DFT results

[r2SCAN meta-GGA] double perovskite RuGdSr2O6: average volume per atom = 14 Å³ per atom
[r²SCAN+rVV10] Pb4As3 in R-3m: average volume per atom = 28 Å³ per atom
[r2SCAN meta-GGA] monoclinic CdAg2SiSe3S in Cm: average volume per atom = 25 Å³ per atom
[HSE06 hybrid DFT] rhombohedral BaNb2O11As2 in R-3c: average volume per atom = 15 Å³ per atom
[r2SCAN meta-GGA] D1a Ni4W: average volume per atom = 11 Å³ per atom [lab value: volume = 11.67 Å³/atom (diffraction)]
[r2SCAN meta-GGA] Ti4InAlN2 in P-3m1: average volume per atom = 14 Å³ per atom
[HSE06 hybrid DFT] rhombohedral SrCa2P2O8 in R-3m: average volume per atom = 12 Å³ per atom
[r2SCAN meta-GGA] rhombohedral Be3Ni4Si in R-3m: average volume per atom = 9 Å³ per atom
[r2SCAN meta-GGA] cubic InPdLi2 in F-43m: average volume per atom = 16 Å³ per atom
[GGA-PBEsol] cubic Hg12Mg in Im-3: average volume per atom = 23 Å³ per atom
[r²SCAN+U] monoclinic In2Zn3Te6 in C2: average volume per atom = 32 Å³ per atom
[r²SCAN+rVV10] orthorhombic GaNaK2As2 in Ibam: average volume per atom = 27 Å³ per atom [lab value: volume = 27.31 Å³/atom (diffraction)]